At the HISS+SOC level, body-centered cubic Ta shows a density of states within about 0.2 eV of the Fermi level of 1.018 states/eV per atom and a mean Fermi velocity of 6.969 10⁵ m/s.
At the WC level, L12 Ni<sub>3</sub>Al shows a density of states within about 0.2 eV of the Fermi level of 1.080 states/eV per atom, a mean Fermi velocity of 2.173 10⁵ m/s, a spin polarisation near the Fermi level of -17.54 % and a largest spin moment on one atom of 0.147 μB. In experiments on it, the ordered moment is 0.075 μB (cubic Cu3Au type (L1_2), for Ni, magnetisation).
According to OFR2, VNi<sub>5</sub> in C2/m (uniaxial [001] strain of +0.5%) has a density of states within about 0.2 eV of the Fermi level of 1.040 states/eV per atom.
At the DFT-LDA level, WVTiC<sub>3</sub> in P-6 shows a density of states within about 0.2 eV of the Fermi level of 1.068 states/eV per atom and a largest spin moment on one atom of 0.000 μB.
According to DFT-LDA, WIr<sub>2</sub> in Cmcm (at the lattice parameters of WNi<sub>2</sub>) has a density of states within about 0.2 eV of the Fermi level of 0.531 states/eV per atom.
At the HSE level, Cs<sub>3</sub>O<sub>4</sub>F in I4/mmm (at the lattice parameters of Rb<sub>3</sub>O<sub>4</sub>F) shows a density of states within about 0.2 eV of the Fermi level of 0.810 states/eV per atom.
At the r2SCAN+SOC level, Ga<sub>5</sub>N<sub>2</sub>P<sub>2</sub>Sb in R3m (remark: doubtful) shows a density of states within about 0.2 eV of the Fermi level of 0.154 states/eV per atom.
According to HISS, Ta<sub>3</sub>W<sub>2</sub> in I4/mmm (at the lattice parameters of Ta<sub>3</sub>Nb<sub>2</sub>) has a density of states within about 0.2 eV of the Fermi level of 0.774 states/eV per atom.